Simulation summary

the study of doping limits (r2SCAN, against HSE06's band edges) predicts that tetragonal MgCdTe2 (P-4m2, tetragonal) has an n-type Fermi-level pinning position below the conduction band edge of -0.09 eV and a p-type doping limit above the VBM of 0.09 eV. r2SCAN+rVV10 gives monoclinic Zn3Te2S (Cc, monoclinic) a total magnetic moment per atom of 0.00 μ_B/atom. In the lab, ZrO2 (P21/c) shows a bulk modulus of 187 GPa (single crystal, average of single-crystal elastic constants from Brillouin scattering). DFT-r2SCAN gives monoclinic zirconium(IV) oxide (P21/c, monoclinic) a B0 of 189 GPa. DFT-r2SCAN predicts that triclinic Sr8Cr7O28(SO4) (P1, triclinic) has a total magnetic moment per atom of 0.00 μ_B/atom. DFT-r2SCAN gives Ba2SrTeO6 (Fm-3m) a B0 of 110 GPa. DFT-r2SCAN predicts that the (30-31) facet of hexagonal Er3Rh2In3 (P-62m, hexagonal) has a surface energy γ of 1.24 J m-2. r2SCAN+U, scaled to measurement predicts that orthorhombic TlMgBr3 (Cmcm, orthorhombic) has a Mn²⁺ emission energy (r2SCAN+U) of 2.13 eV. DFT-r2SCAN predicts that BaGe(AsO4)2 (C2/m) (face: (0 0 1)) has a γ_(001) for the most stable termination of 0.79 J m-2.